According to r2SCAN meta-GGA, ordered GaAlTe<sub>0.5</sub>Se<sub>2.5</sub> in P1, no. 1 has an effective mass of electrons of 0.31 m0.
According to GGA-PBEsol, Cu<sub>2</sub>Ag<sub>2</sub>Li in Cmcm, no. 63 has a N(E) within ~0.4 eV of E<sub>F</sub> of 0.268 states/eV per atom, a G<sub>Hill</sub> of 36.82 GPa, a Young's modulus E in the Hill approximation of 98.54 GPa, a highest Γ-point phonon frequency of the simulation cell of 362.6 cm^-1, a ν<sub>VRH</sub> of 0.338 and a polycrystalline longitudinal sound velocity of 4.239 km/s.
According to r2SCAN meta-GGA, InMg<sub>2</sub>Y<sub>3</sub> in P4/mmm, no. 123 (using the Y<sub>3</sub>Ag<sub>2</sub>In cell parameters) has a ρλ along the c-axis of 20.68 10⁻¹⁶ Ω m².
At the GGA-PBEsol level, TiAgSn in F-43m (on the lattice of ScAgSn) shows a N(E) within ~0.2 eV of E<sub>F</sub> of 1.437 states/eV per atom, an average v<sub>F</sub> of 1.516 10⁵ m/s, an electron spin polarization in an energy window around E<sub>F</sub> of 70.48 %, a max. atomic spin moment m<sub>s</sub> of 0.653 Bohr magnetons, a Drude plasma energy ħω_p averaged over directions of 2.547 eV and a bulk resistivity × MFP, directional mean of 16.14 10⁻¹⁶ Ω m².
At the r2SCAN+rVV10 level, Zn<sub>2</sub>NiAg in P4/mmm, no. 123 (using the RhNiZn<sub>2</sub> cell parameters) shows a magnetic moment of 0.00 μ_B/atom.
According to GGA-PBEsol, La2RhPd in P4/mmm has a N(E) within ~0.2 eV of E<sub>F</sub> of 0.595 states/eV per atom, a G<sub>Hill</sub> of 16.12 GPa, a Young's modulus E in the Hill approximation of 45.50 GPa, an elastic modulus C<sub>11</sub> of 125.1 GPa, an elastic modulus C<sub>12</sub> of 67.75 GPa and an elastic modulus C<sub>13</sub> of 66.53 GPa.
At the r2SCAN meta-GGA level, Ru<sub>7</sub>PdSi<sub>4</sub> in I-42m, no. 121 (using the PdPt<sub>7</sub>Si<sub>4</sub> cell parameters) (remark: without LO-TO splitting) shows a maximum zone-center phonon frequency (no LO-TO splitting) of 359 cm^-1.
At the GGA-PBEsol level, MgCdSn2O6 in Pm shows a calculated band gap of 1.32 eV.
According to HSE06 hybrid DFT, In<sub>3</sub>Sc<sub>2</sub>YN<sub>6</sub> in P3m1, no. 156 has an atomic volume of 12.4 Å³/atom.
At the r2SCAN meta-GGA level, CdAgLaSb<sub>2</sub> in P3m1, no. 156 (at a pressure of 4 GPa) shows a lowest zone-center optical phonon frequency (negative if imaginary) of 47.34 cm^-1.
According to r2SCAN meta-GGA, ordered Rb<sub>0.75</sub>K<sub>0.25</sub>I in Cmmm, no. 65 has a distance from potassium to the furthest atom in its first coordination sphere of 3.608 angstrom.
At the r2SCAN+D3(BJ) level, SnZn<sub>3</sub>CdO<sub>6</sub> in R3m, no. 160 shows an atomic volume of 12.4 Å³/atom.
At the rVV10+SOC level, PoGa<sub>2</sub>S<sub>4</sub> in I4/m, no. 87 shows a bulk modulus K of 24 GPa.
According to r2SCAN meta-GGA, wurtzite ZnSe (biaxial ε<sub>∥</sub> = +1%, (11-20) plane) has a calculated lowest direct bandgap of 1.795 eV. As measured, unstrained ZnSe (wurtzite, P63mc) has a band gap of 2.8 eV (0 K, direct).
At the GGA-PBEsol level, AlNbO4 in F-43m shows a G<sub>Hill</sub> of 20.41 GPa, a Young's modulus E in the Hill approximation of 57.11 GPa, an elastic modulus C<sub>11</sub> of 112.2 GPa, an elastic modulus C<sub>12</sub> of 85.81 GPa and an elastic modulus C<sub>44</sub> of 27.30 GPa.
At the MACE-MPA-0 (machine-learned potential) level, Cu<sub>2</sub>Ir in Immm, no. 71 shows a lowest zone-center optical phonon frequency (negative if imaginary) of 116.0 cm^-1.
At the r2SCAN+D3(BJ) level, AlGaSe<sub>3</sub> in Cc, no. 9 (remark: doubtful: it includes the strain energy of another functional's geometry) shows an E<sub>form</sub> of -0.84 eV per atom.
At the HSE06+D3 level, GaSBr in C2/m, no. 12 shows an avg. NN distance at the Ga site (4 neighbors) of 2.317 angstrom.
At the vdW-DF3-opt1 level, ordered Cs<sub>0.5</sub>Li<sub>0.5</sub>CuBr<sub>2</sub> in I222, no. 23 (-1% strain applied along the [100] axis) shows an energy difference ΔE with respect to the unstrained lattice of 0.210 meV/atom and a uniaxial stress (+ tensile, − compressive) of -0.164 GPa.
At the GFN1-xTB (tight binding) level, SnSi3 in P-3m1 (at 4.5 GPa) shows an atomic volume of 22.9 Å³/atom.
At the DFT-LDA level, VPtGa in P63/mmc (remark: not the ground state; doubtful) shows a N(E) within ~0.2 eV of E<sub>F</sub> of 1.098 states/eV per atom.
According to r2SCAN meta-GGA, TaV<sub>2</sub>ZrN<sub>4</sub> in P2/m, no. 10 has a magnetic moment of 0.46 μ_B/atom.
According to GGA-PBEsol, MgLaSn in P63/mmc has an E<sub>form</sub> of -0.63 eV per atom.
At the HSE06 hybrid DFT level, SnCdPbS<sub>3</sub> in P3m1, no. 156 (biaxial ε<sub>∥</sub> = -1.5%, (0001) plane) shows a strain perpendicular to the (0001) plane of 1.522 %.
According to r2SCAN+D3(BJ)-ATM, Cs<sub>2</sub>SeF<sub>2</sub>Br<sub>3</sub>Cl in Fmm2, no. 42 (remark: doubtful: the cell and its end members may not have kept one structure) has an enthalpy of mixing ΔH<sub>mix</sub> from the I4/mmm end members Cs<sub>2</sub>SeF<sub>2</sub>Cl<sub>4</sub> and Cs<sub>2</sub>SeF<sub>2</sub>Br<sub>4</sub> of 2.365 meV/atom.
According to PBEsol+DMFT, Pt<sub>2</sub>Co<sub>3</sub>Al in P2/m, no. 10 has a maximum long-time d-shell magnetic moment in the paramagnetic phase of 0.657 Bohr magnetons, a largest instantaneous d-electron local moment of 1.563 Bohr magnetons and a quasiparticle mass enhancement factor m*/m<sub>b</sub> of 1.857.
At the BEEF-vdW level, Cu2Br3Cl in Pm (on the lattice of Ag2Br3Cl) (remark: doubtful: it relaxed to a cell whose proportions differ from the given one's by over 8%) shows a magnetic moment of 0.29 μ_B/atom.
According to DFT-LDA, AuInSn in P42/mmc has an atomic volume of 23.3 Å³/atom.
At the r2SCAN meta-GGA level, AlGa<sub>5</sub>InSb<sub>7</sub> in R3m, no. 160 (remark: without LO-TO splitting) shows a maximum zone-center phonon frequency (no LO-TO splitting) of 325 cm^-1.
At the DFT-LDA level, GaNbSc in P4/nmm, no. 129 shows a N(E) within ~0.2 eV of E<sub>F</sub> of 0.650 states/eV per atom.
At the SG4 level, rhombohedral perovskite AlLaO<sub>3</sub> (biaxial ε<sub>∥</sub> = -1.5%, (0001) plane) shows an atomic volume of 10.5 Å³/atom. When unstrained AlLaO3 (R-3c) is measured, the volume is 10.85 Å³/atom (diffraction).
According to HSE06 hybrid DFT, ordered In<sub>0.6</sub>Al<sub>0.4</sub>P<sub>0.4</sub>Sb<sub>0.6</sub> in R3m, no. 160 (+3% strain applied along the [1-100] axis) has an energy difference ΔE with respect to the unstrained lattice of 5.967 meV/atom and a uniaxial stress (+ tensile, − compressive) of 2.209 GPa.